Calculated properties

Within DFT-PBEsol, a (110)-oriented AlCo2Si surface in #123 (film thickness 3.8 Å) is found to have a surface energy per unit area of 2.27 J/m^2.
Mo6SrPS7 in #148 (widely separated impurity pair) was studied in DFT (r2SCAN) (remark: doubtful: the cell, or its vacuum, may be too small for this result), where its E_int of the pair (< 0 for attraction) equals -0.127 eV.
La2CuSn6 in Amm2 was studied in DFT-PBEsol (remark: without LO-TO splitting), where its ω_max(Γ) equals 230 cm^-1.
Within DFT-PBEsol, Ta2ScLuO8 in #3 is found to have a formation enthalpy of -3.29 eV/atom.
Within DFT (r2SCAN), GaInAs2 in #123 is found to have a compression modulus of 76 GPa.
The (100) surface of Pb3SSeTe in C2/m (19.5 Å film) was studied in HISS, where its electron affinity χ equals 3.87 eV.
The W_Ti defect (site 2 of 2) in Ti3Ta5C8 in #21 (1 out of 6) was studied in r2SCAN+D3(BJ)-ATM+SOC (remark: doubtful: it includes the strain energy of another functional's geometry), where its energy of substitution equals 2.68 eV.
Within DFT-PBEsol, a neutral Sn vacancy in SnGe6Si in R3 (32-atom cell, from the pure elements) is found to have an E_form of 1.45 eV.
The I_S defect in CuAg2SbS4 in #121 (1 out of 16) was studied in optPBE-vdW (remark: doubtful: it includes the strain energy of another functional's geometry), where its energy of substitution equals -0.08 eV.
The Fe_V defect (8-fold site) in Ag2V3 in #139 (1 out of 15) was studied in PET-OMat-S (machine-learned potential), where its energy of substitution equals 0.08 eV.
Within hybrid DFT (HSE06), LiO (lithium peroxide) in #136 is found to have a mean atomic volume of 9.7 A^3/atom. Experiment gives LiO (P63/mmc) a volume of 8.47 Å³/atom (diffraction).
The neutral V_La defect (next to 3 Sb and 3 Te) in BiLa6Sb3Te2 in #2 (supercell size: 36 atoms, reference: pure elements) was studied in DFT-PBEsol, where its E_form equals 3.31 eV.
Within DFT-PBEsol, Mn2AsSb in #187 is found to have a mean atomic volume of 16.8 A^3/atom.
Within DFT (r2SCAN), Na substituting for Mg in Mg2AgAlS4 in I-42m (1 in 10) is found to have a computed largest gap near EF of 2.829 eV and a computed E_gap (HOMO-LUMO) of 0.018 eV.
a (010)-oriented IrSbP surface in #14 (film thickness 12.3 Å) was studied in DFT (r2SCAN), where its ⟨dNN⟩ equals 2.392 Å, its slab thickness between the outermost nuclei equals 11.06 Å and its min. internuclear distance equals 2.220 Å.
Within hybrid DFT (HSE06), the Ir_Ru defect (site 2 of 3) in Ga4CoRu3La2 in #21 (1 out of 9) is found to have an energy of substitution of -0.99 eV.
Within r2SCAN+D3(BJ), Y2Li2I5Br3 in #8 (remark: doubtful) is found to have a directionally averaged hole effective mass (harmonic mean) of 1.143 m_e.
Within DFT-PBEsol, the (11-20) surface of FeCo2Ni in R3m (3.7 Å film) is found to have a surface energy per unit area of 2.78 J/m^2.
The Ru_Al defect in wurtzite aluminum nitride (1 out of 36) was studied in r2SCAN+rVV10, where its energy of substitution equals 7.04 eV.
Within v2-sregTM, Pd6TiZr in #194 is found to have a density of states within about 0.4 eV of the Fermi energy of 0.348 states/eV per atom.
Within SOGGA, VWNbTaS8 in #25 (remark: doubtful: it includes the strain energy of another functional's geometry) is found to have an E_mix (ref. Ta2WVS8 and Nb2WVS8, both Pmm2) of -1.741 meV atom⁻¹.
CdK2Rb2P2 in #166 was studied in MACE-MPA-0 (machine-learned potential), where its stiffness matrix element C44 equals 4.54 GPa, its Poisson's ratio νH in the Hill approximation equals 0.313, its polycrystalline longitudinal sound velocity equals 2.900 km/s, its shear sound speed (polycrystalline) equals 1.514 km/s and its elastic-constant Debye temperature TD equals 149.0 K.
The Sb_Fe defect in rhombohedral bismuth ferrite (1 out of 8) was studied in DFT (r2SCAN), where its a-axis length equals 5.639 Å, its lattice constant c equals 13.89 Å, its ⟨dNN⟩ (dopant site, 6-fold coordination) equals 1.996 Å and its change in average atomic volume equals 2.390 %.
Within hybrid DFT (HSE06), the neutral As_P defect in Y4AsP2 in #11 (supercell size: 28 atoms, reference: pure elements) (remark: doubtful: it includes the strain energy of another functional's geometry) is found to have an E_form of 0.24 eV.
Within rev-vdW-DF2, Y6S3Te2Se4 in #1 is found to have a directionally averaged hole effective mass (harmonic mean) of 0.956 m_e and an E_mix (ref. Y2SSe2 and Y2STe2, both R3m) of 12.62 meV atom⁻¹.
a (100)-oriented Zn2HgS2Te surface in #44 (film thickness 8.0 Å) was studied in hybrid DFT (HSE06), where its computed energy gap equals 2.42 eV.
Within SOGGA, the neutral V_Sb defect (site 8 of 8) in Ga3InSb4 in #160 (supercell size: 48 atoms, reference: pure elements) (remark: doubtful: it includes the strain energy of another functional's geometry) is found to have an E_form of 2.73 eV.
Within DFT (r2SCAN), the Sb_Te defect (site 2 of 2) in Ge4SeTe3 in #8 (1 out of 9) is found to have an energy of substitution of 0.58 eV.
Within PET-OMat-S (machine-learned potential), a neutral vanadium-on-Au antisite in AuNiV2 in #123 (supercell size: 32 atoms, reference: pure elements) is found to have an E_form of 0.43 eV.
a (11-20)-oriented ZnKSb surface in #187 (film thickness 4.5 Å) was studied in HSEsol, where its ionization energy equals 3.57 eV.
Cd2RaSb2 in #164 was studied in DFT-PBEsol, where its mean atomic volume equals 32.7 A^3/atom.
a (110)-oriented CuY5Te4 surface in #87 (film thickness 13.4 Å) was studied in DFT-PBEsol, where its surface energy per unit area equals 0.65 J/m^2.